Simulation summary

| formula | space group | case | lab value | functional | remark | result |
|---|---|---|---|---|---|---|
| palmierite-type strontium orthovanadate | - | (101̄0) plane strained biaxially by +3%, remaining dimensions unchanged | - | r²SCAN+SOC | - | E(ε) − E(0) 16.66 meV/atom; mean in-plane normal stress in the tension-positive convention 5.748 GPa |
| AuAgF₆ (gold silver fluoride) | P312 | - | - | r²SCAN-L | - | electron effective mass 1.30 m₀ |
| Ca₃Mg₂Cu₂As₄ (calcium magnesium copper arsenide) | P3̄m1 | - | - | vdW-DF-cx | doubtful: it includes the strain energy of another functional's geometry | enthalpy of formation -0.9 eV/atom |
| RuSF | P3m1 | - | - | rVV10 | without LO-TO splitting | highest phonon wavenumber at q = 0 (without LO–TO splitting) 386 cm⁻¹ |
| GdMnCo4 | F-43m | - | - | LDA+U+SOC | not the ground state | total magnetic moment per atom 2.6 μ_B/atom |
| CsKAgSb (cesium potassium silver antimonide) | P2₁/m | -3.6% (001) biaxial strain | - | MACE-MPA-0 (machine-learned potential) | - | E(ε) − E(0) 4.004 meV/atom; mean in-plane normal stress in the tension-positive convention -0.325 GPa |
| Ir-Pd-Pt compound Ir₄PdPt₃ | I4/mmm | lattice fixed to that of Co₄PdPt₃ | - | r²SCAN+rVV10 | - | D(E) averaged from about 0.2 eV below to about 0.2 eV above E_F 1.085 states/eV per atom |
| NaScRuH₆ (sodium scandium ruthenium hydride) | F4̄3m | - | - | TM | - | electron effective mass 0.85 m₀ |
| V-Co compound V₂Co | Fmmm | - | - | DFT-r2SCAN | - | D_calc 7.393 g/cm3; mean distance to the closest neighbouring atom 2.409 angstrom; lattice parameter a 3.154 angstrom; unit-cell parameter b 3.999 angstrom; c-axis lattice parameter 11.46 angstrom; average distance from the Co site to its 12 nearest neighbors 2.553 angstrom |
| Al3P2As | Pmn21 | on the lattice of Ga3P2As | - | DFT-HSE06 | - | calculated bandgap energy 1.9 eV |
| NbPtMo2Se8 | Pmm2 | - | - | DFT (LDA) | doubtful: it includes the strain energy of another functional's geometry | enthalpy of formation -0.5 eV/atom |
| AlSb | F-43m | +0.75% biaxial strain in the (110) plane | unstrained AlSb (F-43m): volume = 28.86 Å³/atom (diffraction) | DFT-PBEsol | - | volume per atom 30 Å³ per atom |
| Ba-Sr-Cu compound BaSrCu₂ | P4/mmm | - | - | DFT-PBEsol | - | enthalpy of formation 0.1 eV/atom |
| Sr2Mg2Zn2Si3Ge | C2 | on the lattice of Sr2Mg2Au2Si3Ge | - | HSE03 | - | calculated bandgap energy 0.0 eV |
| GaAlNP | P3m1 | uniaxial [112̄0] strain of -2.25% | - | SevenNet-l3i5 (machine-learned potential) | - | volume per atom 15 Å³ per atom |
| ScGaAl₂N₄ (scandium gallium aluminum nitride) | P4̄2m | (001) plane strained biaxially by +1.5%, remaining dimensions unchanged | - | DFT-HSE06 | - | calculated bandgap energy 4.1 eV |
| ScAuS2 | R3m | - | - | r²SCANh | - | calculated E_g^dir 2.342 eV |
| Tl2Ga2S3Te | P3m1 | - | - | rVV10 | - | lowest optical phonon frequency at Γ (imaginary shown as negative) 16.00 cm⁻¹ |
| Pt-Au compound PtAu₂ | C2/m | - | - | DFT (LDA) | - | calculated bandgap energy 0.0 eV |
| TiPt6Pd | P4/mmm | +2% biaxial strain in the (001) plane | - | mTASK | - | D(E) averaged from about 0.2 eV below to about 0.2 eV above E_F 0.846 states/eV per atom |
| VMoSi₄C₆ | P3m1 | - | - | DFT-PBEsol | - | lowest optical phonon frequency at Γ (imaginary shown as negative) 76.99 cm⁻¹ |
| Y-Pd-Cd compound Y₃PdCd₂ | P4/mmm | - | - | PET-OMat-S (machine-learned potential) | without LO-TO splitting | highest phonon wavenumber at q = 0 (without LO–TO splitting) 163 cm⁻¹ |
| KGdTe₂ (potassium gadolinium telluride) | R3̄m | ε = +1.6% along [0001], all other strain components zero | - | PET-OMat-S (machine-learned potential) | without LO-TO splitting | highest phonon wavenumber at q = 0 (without LO–TO splitting) 143 cm⁻¹ |
| Zr-Co-Ni-Al compound Zr₃CoNi₂Al₃ | P6̄2m | - | - | PET-OMat-S (machine-learned potential) | - | volume per atom 16 Å³ per atom |